Task: estimate the PET-OMAD-S (machine-learned potential) result for rhombohedral In$_{5}$NAs$_{3}$Sb (space group R3m) (remark: without LO-TO splitting).
Answer: top optical phonon 493 cm⁻¹

Task: estimate the MACE-MPA-0 (machine-learned potential) result for SrMgPtGa2 (space group Imm2) (remark: without LO-TO splitting).
Answer: top optical phonon 226 cm⁻¹

Task: estimate the PET-OMat-S (machine-learned potential) result for tetragonal ScAlGe (space group I4/mmm) (remark: without LO-TO splitting).
Answer: top optical phonon 304 cm⁻¹

Q: What does PBEsol give for NbFeNiGa (space group I-4m2) (remark: without LO-TO splitting)?
A: The top optical phonon is 266 cm⁻¹.

Q: What does PBEsol give for monoclinic ScVO$_{4}$ (space group P2/c) (remark: without LO-TO splitting)?
A: The top optical phonon is 847 cm⁻¹.
In experiments on ScVO4 (I41/a), the highest zone-centre phonon is 826.1 cm⁻¹ (powder, Raman).

Q: What does PBEsol give for CaPtGa2 (space group Cmcm) (remark: without LO-TO splitting)?
A: The top optical phonon is 233 cm⁻¹.

Task: estimate the EAM (force field) result for rhombohedral Ag$_{2}$CuAl$_{2}$ (space group R3m) (remark: without LO-TO splitting).
Answer: top optical phonon 283 cm⁻¹

Q: What does MACE-MPA-0 (machine-learned potential) give for Sc6O5 (space group C2/m) (remark: without LO-TO splitting)?
A: The top optical phonon is 377 cm⁻¹.

Q: What does PBEsol give for tetragonal Ca$_{8}$Y (space group I4/mmm) (remark: without LO-TO splitting)?
A: The top optical phonon is 155 cm⁻¹.

Task: estimate the EAM (force field) result for PtPd2Au (space group C2/m) (remark: without LO-TO splitting).
Answer: top optical phonon 181 cm⁻¹

Q: What does PBEsol give for rhombohedral CsCO$_{3}$ (space group R$\bar{3}$c) (remark: without LO-TO splitting)?
A: The top optical phonon is 1428 cm⁻¹.

Task: estimate the MACE-MPA-0 (machine-learned potential) result for trigonal CdCo$_{2}$F$_{6}$ (space group P$\bar{3}$1m) (remark: without LO-TO splitting).
Answer: top optical phonon 438 cm⁻¹

Task: estimate the MACE-MPA-0 (machine-learned potential) result for trigonal MgYNi$_{2}$Si$_{2}$ (space group P$\bar{3}$m1) (remark: without LO-TO splitting).
Answer: top optical phonon 334 cm⁻¹

Task: estimate the PBEsol result for rhombohedral HfTaNb$_{2}$C$_{4}$ (space group R3m) (remark: without LO-TO splitting).
Answer: top optical phonon 691 cm⁻¹

Q: What does MACE-MPA-0 (machine-learned potential) give for BaSnNb2O8 (space group C2/m) (remark: without LO-TO splitting)?
A: The top optical phonon is 847 cm⁻¹.

Q: What does MACE-MPA-0 (machine-learned potential) give for monoclinic YSc$_{4}$N$_{5}$ (space group C2/m) (remark: without LO-TO splitting)?
A: The top optical phonon is 613 cm⁻¹.